Calculated properties

In the lab, SiO2 (C2221) shows a volume of 15.08 Å³/atom (diffraction). Within PBE+D3(BJ), orthorhombic tridymite (silica) in C222_1 is found to have a volume of 13.3 Å³/atom.

In experiments on ThHg2 (P63/mmc), the volume is 24.96 Å³/atom (diffraction). Within r²SCAN, ThHg2 in P6_3/mmc is found to have a volume of 25.9 Å³/atom.

Within r²SCAN, CoRuSi4 in P4/mmm is found to have a volume of 13.6 Å³/atom.

Within PET-OMAD-S+D3(BJ) (machine-learned potential), Sn4S5Se3 in Pm is found to have a volume of 22.1 Å³/atom.

Within GGA-PBE, Cs3K3ZnSe4 in P6_3mc is found to have a volume of 37.8 Å³/atom.

Experiment gives GeTe (Fm-3m) a volume of 26.81 Å³/atom (diffraction). Within SevenNet-0 (machine-learned potential), cubic GeTe in Fm-3m is found to have a volume of 27.1 Å³/atom.

Within GGA-PBEsol, In2Al2As3N in P3m1 is found to have a volume of 22.0 Å³/atom.

RuNiAl3 in I4mm was studied in PET-OMat-S (machine-learned potential), where its volume equals 13.3 Å³/atom.

Within GGA-PBEsol, Mg3SbAs in Pmm2 is found to have a volume of 26.2 Å³/atom.

SnSi2 in C2/m was studied in PET-OMAD-S (machine-learned potential), where its volume equals 24.2 Å³/atom.

In2AsN in P4/mmm was studied in PET-OMAD-S (machine-learned potential), where its volume equals 18.0 Å³/atom.

Within MACE-MPA-0 (machine-learned potential), YRe2SiC in Cmcm is found to have a volume of 15.7 Å³/atom.

HfVO4 in P2_1/c was studied in PET-OMat-S (machine-learned potential), where its volume equals 11.5 Å³/atom.

Ca3Ag3AsP2 in P-62m was studied in r²SCAN+D3(BJ), where its volume equals 19.9 Å³/atom.

Ga4AlP2Sb3 in P1 was studied in r²SCAN, where its volume equals 25.2 Å³/atom.

Sb2SeSI2 in Pmc2_1 was studied in PBE+D3, where its volume equals 32.5 Å³/atom.